ThSr₂Si₄O₁₂ (P4/nbm, No. 125) by an optimally tuned hybrid with spin-orbit coupling -> calculated energy band gap 8.03 eV
YSi (Cmcm, No. 63) by r²SCAN+rVV10 -> calculated energy band gap 0.00 eV
La₅Ba₂As₂Se₃S₂ (I4/mmm, No. 139) by PBEsol -> calculated energy band gap 0.00 eV
WSeS (Pnma, No. 62), start: r²SCAN by GW (G0W0 from r²SCAN) -> calculated energy band gap 1.78 eV; vs measured: WSeS (P3m1): optical gap 1.84 eV (film, 1 layer, photoluminescence band centre)
Al₄GaAs₃P₂ (Cmc2₁, No. 36) by HSE06 -> calculated energy band gap 2.26 eV
scheelite-type VLuO₄ (I4₁/a, No. 88) by HSE06 -> calculated energy band gap 4.33 eV; vs measured: VLuO4 (I41/amd): band gap 3.8 eV (single crystal)
SrBaSi₃O₈ (P2₁/c, No. 14) by r2SCAN -> calculated energy band gap 5.12 eV
Cu₃N (Pm3̄m, No. 221) by HSE06 -> calculated energy band gap 0.97 eV; vs measured: band gap 1.75 eV
Zn₃Si₂P₂Se₄ (I4̄2d, No. 122) by HSE06 -> calculated energy band gap 2.68 eV
Gd3AlS6 (Cmc21) by HSE06 -> calculated energy band gap 3.13 eV
Y₂Lu₂C₃ (C2, No. 5) by HSE06 -> calculated energy band gap 1.12 eV
PaInN₂ (R3̄m, No. 166) by HSE06 -> calculated energy band gap 1.30 eV
WO₃ (P6mm, No. 183) by r²SCAN+U -> calculated energy band gap 2.87 eV; vs measured: WO3 (P21/c): band gap 2.6 eV (bulk)
Re₂O₇ (Cmc2₁, No. 36) by HSE06 -> calculated energy band gap 3.32 eV
GaZn₄Na (P6̄m2, No. 187) by r²SCAN+rVV10 -> calculated energy band gap 0.00 eV
NbGaSr₂O₆ (I4/m, No. 87) by HSE06 -> calculated energy band gap 4.96 eV; vs measured: band gap 3.8 eV (powder, diffuse reflectance)
Ta4Se9 (Cm) by r²SCAN+rVV10 -> calculated energy band gap 0.00 eV
Mo₂CaAs₂ (P6̄m2, No. 187) by r2SCAN -> calculated energy band gap 0.00 eV
La3YS6 (P21/m) by HSE06 -> calculated energy band gap 1.61 eV
NaSrCaSiO4F (P21/c) by HSE06 -> calculated energy band gap 5.98 eV
UAcGdO₆ (P2₁/m, No. 11) by HSE06 -> calculated energy band gap 3.16 eV
MgCsAs (P4/nmm, No. 129) by HSE06 -> calculated energy band gap 1.87 eV
MnZnO₂ (I4₁/amd, No. 141) by HSE06 -> calculated energy band gap 2.27 eV
ZrS₂ (Pnnm, No. 58) by HSEsol -> calculated energy band gap 1.14 eV; vs measured: ZrS2 (phase not stated): band gap 1.68 eV (single crystal, 298 K, indirect, E perpendicular to c, optical transmission)
ReMo₅Al₄N₁₂ (Amm2, No. 38) by r2SCAN -> calculated energy band gap 0.00 eV
Na₆SeS₅ (P321, No. 150) by HSE06 -> calculated energy band gap 2.14 eV
Ti₂PS₂ (R3̄m, No. 166) by r2SCAN -> calculated energy band gap 0.00 eV
AlBeAu (F4̄3m, No. 216) by r2SCAN -> calculated energy band gap 0.00 eV
Zn3Be8GaTe12 (P1) by r²SCANh -> calculated energy band gap 1.01 eV
SnBa₂Te₃ (P2₁/c, No. 14) by HSE06 -> calculated energy band gap 1.98 eV
AlMnSc (Imma, No. 74) by r2SCAN -> calculated energy band gap 0.00 eV
BeSe (R3m, No. 160) by HSE06+D3 -> calculated energy band gap 3.71 eV; vs measured: BeSe (F-43m): band gap 4.2 eV